| Compound | Space group | System | Functional | Remark | Result | expt. |
|---|---|---|---|---|---|---|
| PuH3 | P63/mmc | Hf substituting for Pu, 1 in 6 | DFT-HSE06 | - | electronic DOS in a window of about ±0.4 eV centered on the Fermi energy 0.073 states/eV per atom; degree of spin polarisation around E_F 15.95 %; net spin magnetisation per cell 25.16 Bohr magnetons; largest on-site spin moment 4.222 Bohr magnetons | - |
| Sc₄RhGa₃ intermetallic | P4/mmm | (110) face, 7.0 Å thick layer | DFT-PBEsol | - | surface energy 1.45 J m-2 | - |
| ordered Mo₀.₇₅W₀.₂₅Au₂ | Imm2 | - | DFT-r2SCAN | - | average distance between W and its 12 nearest neighbours 2.856 Å | - |
| WRb₂F₄Cl₂ | C2/m | (010) face, 12.3 Å thick layer | DFT-PBEsol | - | surface energy 0.28 J m-2 | - |
| TiNiSi₄ (titanium nickel silicide) | C2/m | neutral Ni(Si) (next to 1 Ni, 3 Si and 3 Ti), 36-atom host supercell, chemical potentials taken from the elemental phases | DFT (LDA) | doubtful: it includes the strain energy of another functional's geometry | E_f 0.44 eV | - |
| Cd₃SSe₂ | P3m1 | In(Cd) (site 3 of 6), 1 out of 18 | DFT-PBEsol | - | calculated maximum gap around the Fermi energy 0.238 eV; calculated energy gap between occupied and unoccupied states 0.000 eV | - |
| HPbOI | Pnma | - | SevenNet-0 (machine-learned potential) | - | cell volume per atom 23.0 Å³ per atom | volume = 21.56 Å³/atom (diffraction) |
| W2Mo | Cmcm | (010) surface, 13.3 Å film | DFT-PBEsol | - | surface energy 3.38 J m-2 | - |